Simulation summary

We ran TPSS on Li2TaAsO6 in R3, #146 and found that its calculated smallest direct gap is 3.283 eV.
We ran GFN1-xTB (tight binding) on Ga5Al2PAs6 in R3m, #160 (remark: without LO-TO splitting) and found that its top optical phonon is 355 cm⁻¹.
We ran LDA on wurtzite cadmium(II) oxide in P63mc, #186 (remark: doubtful) and found that its elastic constant C44 is 16.51 GPa, its Poisson's ratio (Hill average) is 0.436, its longitudinal speed of sound in a polycrystal is 4.387 km/s, its transverse speed of sound in a polycrystal is 1.476 km/s and its elastic Debye temperature is 199.1 K. In experiments on CdO (NaCl structure, Fm-3m), the Debye temperature is 255 K (diffraction, divalent-ion scattering factors, X-ray Debye-Waller factors).
When WMo in Cmmm, #65 (-2% biaxial strain in the (010) plane) is calculated with PBE, the lowest optical phonon at the zone centre (negative if imaginary) is 157.1 cm⁻¹.
When Ga2AlNAs2 in P3m1 is calculated with PBEsol, the bulk modulus is 83 GPa.
We ran Tersoff (force field) on 4H-germanium (+4.5% biaxial strain in the (0001) plane) and found that its energy relative to the unstrained cell is 47.75 meV/atom and its mean in-plane stress, positive in tension is 6.922 GPa.
When B2 MgSc in Pm-3m, #221 is calculated with PBE, the bulk modulus is 50 GPa.
When zincblende cuprous bromide (+1% biaxial strain in the (001) plane) is calculated with PBEsol, the volume is 21.9 Å³ per atom. When unstrained CuBr (F-43m) is measured, the volume is 23.03 Å³/atom (diffraction).